Sn$_{2}$NbO$_{6}$ (space group P-3m1, No. 164) was studied in MACE-MPA-0 (machine-learned potential) (remark: doubtful: it relaxed to a cell whose proportions differ from the given one's by over 8%), where its stiffness matrix element C44 equals 99.72 GPa.
Within PET-OMAD-S (machine-learned potential), HfVCN (space group R3m, No. 160) is found to have a stiffness matrix element C44 of 180.3 GPa, a Poisson's ratio (Voigt–Reuss–Hill average) of 0.241, a longitudinal acoustic velocity (polycrystalline average) of 6.863 km s⁻¹, a S-wave velocity of the polycrystalline material of 4.009 km s⁻¹ and a Debye temperature Θ$_{D}$ from the average sound velocity of 610.6 K.
Within SevenNet-l3i5 (machine-learned potential), Ag2YInS4 (space group I-4) is found to have a stiffness matrix element C44 of 15.02 GPa, a Poisson's ratio (Voigt–Reuss–Hill average) of 0.398, a longitudinal acoustic velocity (polycrystalline average) of 3.814 km s⁻¹, a S-wave velocity of the polycrystalline material of 1.568 km s⁻¹ and a Debye temperature Θ$_{D}$ from the average sound velocity of 177.2 K.
Within LDA, fcc Ir (space group Fm-3m) is found to have a stiffness matrix element C44 of 296.6 GPa, a Poisson's ratio (Voigt–Reuss–Hill average) of 0.242, a longitudinal acoustic velocity (polycrystalline average) of 5.662 km s⁻¹, a S-wave velocity of the polycrystalline material of 3.303 km s⁻¹ and a Debye temperature Θ$_{D}$ from the average sound velocity of 455.2 K. In the lab, it shows a C44 of 256 GPa (single crystal, 300 K), a Poisson's ratio of 0.26 (fcc, 293 K), a longitudinal speed of sound of 5380 m/s (fcc, 293 K), a transverse speed of sound of 3042 m/s (polycrystal, 293 K) and a Debye temperature of 420 K (calorimetric, fit of specific heat).
LiZn (space group Pm-3m, No. 221) was studied in WC, where its stiffness matrix element C44 equals 49.40 GPa and its Poisson's ratio (Voigt–Reuss–Hill average) equals 0.307.
Within PBE, rock salt VC (space group Fm-3m, No. 225) is found to have a stiffness matrix element C44 of 182.8 GPa, a Poisson's ratio (Voigt–Reuss–Hill average) of 0.222, a longitudinal acoustic velocity (polycrystalline average) of 10.03 km s⁻¹, a S-wave velocity of the polycrystalline material of 5.999 km s⁻¹ and a Debye temperature Θ$_{D}$ from the average sound velocity of 948.3 K. In experiments on VC (Fm-3m), the Poisson's ratio is 0.22 (cubic).
ZrCu$_{2}$N$_{2}$ (space group P-3m1, No. 164) was studied in PET-OMAD-S (machine-learned potential), where its stiffness matrix element C44 equals 85.92 GPa, its Poisson's ratio (Voigt–Reuss–Hill average) equals 0.315, its longitudinal acoustic velocity (polycrystalline average) equals 6.051 km s⁻¹, its S-wave velocity of the polycrystalline material equals 3.147 km s⁻¹ and its Debye temperature Θ$_{D}$ from the average sound velocity equals 474.9 K.
Within PET-OMAD-S (machine-learned potential), AlIn$_{6}$N$_{7}$ (space group I-4m2, No. 119) is found to have a stiffness matrix element C44 of 77.57 GPa, a Poisson's ratio (Voigt–Reuss–Hill average) of 0.324, a theoretical Vickers hardness (H$_{v}$, empirical model) of 8.344 GPa, a longitudinal acoustic velocity (polycrystalline average) of 5.690 km s⁻¹, a S-wave velocity of the polycrystalline material of 2.901 km s⁻¹ and a Debye temperature Θ$_{D}$ from the average sound velocity of 395.0 K.
Fe3Co2Pd7 (space group P-4m2) was studied in MACE-MPA-0 (machine-learned potential), where its stiffness matrix element C44 equals 108.5 GPa, its Poisson's ratio (Voigt–Reuss–Hill average) equals 0.304, its longitudinal acoustic velocity (polycrystalline average) equals 5.279 km s⁻¹, its S-wave velocity of the polycrystalline material equals 2.804 km s⁻¹ and its Debye temperature Θ$_{D}$ from the average sound velocity equals 386.0 K.
Sn$_{3}$AgZr$_{5}$ (space group P6$_{3}$/mcm, No. 193) was studied in SevenNet-l3i5 (machine-learned potential), where its stiffness matrix element C44 equals 30.89 GPa, its Poisson's ratio (Voigt–Reuss–Hill average) equals 0.333, its longitudinal acoustic velocity (polycrystalline average) equals 4.559 km s⁻¹, its S-wave velocity of the polycrystalline material equals 2.283 km s⁻¹ and its Debye temperature Θ$_{D}$ from the average sound velocity equals 271.9 K.
Al$_{3}$PAs$_{2}$ (space group P3m1, No. 156) was studied in PET-OMat-S (machine-learned potential), where its stiffness matrix element C44 equals 37.06 GPa.
BiSbSe3 (space group R3m) was studied in PET-OMAD-S+D3(BJ) (machine-learned potential), where its stiffness matrix element C44 equals 42.66 GPa and its Poisson's ratio (Voigt–Reuss–Hill average) equals 0.286.
Within MACE-MPA-0+D3(BJ) (machine-learned potential), Zn$_{2}$MgSe$_{3}$ (space group P3m1, No. 156) is found to have a stiffness matrix element C44 of 16.43 GPa.
cubic TaN was studied in revPBE, where its stiffness matrix element C44 equals 47.74 GPa, its Poisson's ratio (Voigt–Reuss–Hill average) equals 0.354, its longitudinal acoustic velocity (polycrystalline average) equals 5.556 km s⁻¹, its S-wave velocity of the polycrystalline material equals 2.641 km s⁻¹ and its Debye temperature Θ$_{D}$ from the average sound velocity equals 399.1 K.
Within PET-OMat-S (machine-learned potential), Al$_{3}$Ga$_{2}$NAs$_{4}$ (space group I-4m2, No. 119) is found to have a stiffness matrix element C44 of 55.99 GPa.
face-centered cubic Pt was studied in PBEsol, where its stiffness matrix element C44 equals 76.57 GPa. Experimentally, it has a C44 of 76.5 GPa (fcc).
ordered Cd$_{0.5}$Zn$_{0.5}$CS$_{3}$ (space group R-3, No. 148) was studied in PET-OMat-S (machine-learned potential), where its stiffness matrix element C44 equals 10.75 GPa, its Poisson's ratio (Voigt–Reuss–Hill average) equals 0.361, its longitudinal acoustic velocity (polycrystalline average) equals 4.579 km s⁻¹, its S-wave velocity of the polycrystalline material equals 2.134 km s⁻¹ and its Debye temperature Θ$_{D}$ from the average sound velocity equals 267.0 K.
Within PET-OMat-S (machine-learned potential), ordered AlP$_{0.6}$Sb$_{0.4}$ (space group R3m, No. 160) is found to have a stiffness matrix element C44 of 30.56 GPa, a Poisson's ratio (Voigt–Reuss–Hill average) of 0.271, a theoretical Vickers hardness (H$_{v}$, empirical model) of 5.173 GPa, a longitudinal acoustic velocity (polycrystalline average) of 5.816 km s⁻¹, a S-wave velocity of the polycrystalline material of 3.261 km s⁻¹ and a Debye temperature Θ$_{D}$ from the average sound velocity of 373.1 K.
Within rigid-ion Morse (force field), Zr$_{3}$SrBa$_{2}$O$_{9}$ (space group P-3m1, No. 164) is found to have a stiffness matrix element C44 of 126.6 GPa, a Poisson's ratio (Voigt–Reuss–Hill average) of 0.261, a longitudinal acoustic velocity (polycrystalline average) of 7.337 km s⁻¹, a S-wave velocity of the polycrystalline material of 4.171 km s⁻¹ and a Debye temperature Θ$_{D}$ from the average sound velocity of 564.2 K.
Within MACE-MPA-0 (machine-learned potential), NaLaTi2O6 (space group P4/mmm) is found to have a stiffness matrix element C44 of 86.45 GPa.
RhLiRb$_{2}$Br$_{6}$ (space group P-3m1, No. 164) was studied in PET-MAD-S 1.6 (machine-learned potential), where its stiffness matrix element C44 equals 1.42 GPa and its Poisson's ratio (Voigt–Reuss–Hill average) equals 0.329.
Cu (space group Fm-3m, No. 225) was studied in AM05, where its stiffness matrix element C44 equals 95.51 GPa, its Poisson's ratio (Voigt–Reuss–Hill average) equals 0.336, its longitudinal acoustic velocity (polycrystalline average) equals 5.122 km s⁻¹, its S-wave velocity of the polycrystalline material equals 2.546 km s⁻¹ and its Debye temperature Θ$_{D}$ from the average sound velocity equals 378.8 K. Experiment gives Cu (Fm-3m) a C44 of 75 GPa (single crystal, 300 K), a Poisson's ratio of 0.35 (fcc, 293 K), a longitudinal speed of sound of 5010 m/s (298 K, rolled), a transverse speed of sound of 2325 m/s, or 2.325 km/s (293 K) and a Debye temperature of 343 K (fcc).
Within MACE-MPA-0 (machine-learned potential), Al$_{2}$GaScO$_{6}$ (space group R3, No. 146) is found to have a stiffness matrix element C44 of 90.23 GPa, a Poisson's ratio (Voigt–Reuss–Hill average) of 0.287, a longitudinal acoustic velocity (polycrystalline average) of 8.565 km s⁻¹, a S-wave velocity of the polycrystalline material of 4.678 km s⁻¹ and a Debye temperature Θ$_{D}$ from the average sound velocity of 725.5 K.
Sc2CuZnSi4 (space group P-4m2) was studied in PET-OMAD-S (machine-learned potential), where its stiffness matrix element C44 equals 85.17 GPa.
Zr$_{2}$HF (space group P-4m2, No. 115) was studied in MACE-MPA-0 (machine-learned potential) (remark: doubtful: it relaxed to a cell whose proportions differ from the given one's by over 8%), where its stiffness matrix element C44 equals 38.62 GPa, its Poisson's ratio (Voigt–Reuss–Hill average) equals 0.400, its longitudinal acoustic velocity (polycrystalline average) equals 5.287 km s⁻¹, its S-wave velocity of the polycrystalline material equals 2.158 km s⁻¹ and its Debye temperature Θ$_{D}$ from the average sound velocity equals 295.4 K.
Na2MgF4 (space group I4/mmm) was studied in PET-MAD-S 1.6 (machine-learned potential), where its stiffness matrix element C44 equals 27.29 GPa, its Poisson's ratio (Voigt–Reuss–Hill average) equals 0.262, its longitudinal acoustic velocity (polycrystalline average) equals 6.218 km s⁻¹, its S-wave velocity of the polycrystalline material equals 3.530 km s⁻¹ and its Debye temperature Θ$_{D}$ from the average sound velocity equals 504.8 K.
B1 ZrN was studied in PBEsol, where its stiffness matrix element C44 equals 120.4 GPa. In the lab, ZrN (Fm-3m) shows a C44 of 138 GPa (rock salt).
TiMg$_{2}$SiO$_{6}$ (space group R3, No. 146) was studied in MACE-MPA-0 (machine-learned potential), where its stiffness matrix element C44 equals 77.13 GPa, its Poisson's ratio (Voigt–Reuss–Hill average) equals 0.264, its longitudinal acoustic velocity (polycrystalline average) equals 8.852 km s⁻¹, its S-wave velocity of the polycrystalline material equals 5.015 km s⁻¹ and its Debye temperature Θ$_{D}$ from the average sound velocity equals 776.0 K.
MoVTa$_{2}$C$_{2}$ (space group P3m1, No. 156) was studied in PET-OMAD-S (machine-learned potential), where its stiffness matrix element C44 equals 67.01 GPa, its Poisson's ratio (Voigt–Reuss–Hill average) equals 0.313, its longitudinal acoustic velocity (polycrystalline average) equals 5.636 km s⁻¹, its S-wave velocity of the polycrystalline material equals 2.940 km s⁻¹ and its Debye temperature Θ$_{D}$ from the average sound velocity equals 421.7 K.
Within SevenNet-0 (machine-learned potential), AlFeLa$_{2}$O$_{6}$ (space group P4/mmm, No. 123) is found to have a stiffness matrix element C44 of 90.50 GPa.
Within SevenNet-0 (machine-learned potential), CuNiAl (space group P3m1, No. 156) is found to have a stiffness matrix element C44 of 54.21 GPa, a Poisson's ratio (Voigt–Reuss–Hill average) of 0.364, a longitudinal acoustic velocity (polycrystalline average) of 5.569 km s⁻¹, a S-wave velocity of the polycrystalline material of 2.577 km s⁻¹ and a Debye temperature Θ$_{D}$ from the average sound velocity of 372.3 K.
Bi2RuFeO6 (space group R3) was studied in MACE-MPA-0 (machine-learned potential), where its stiffness matrix element C44 equals 45.51 GPa.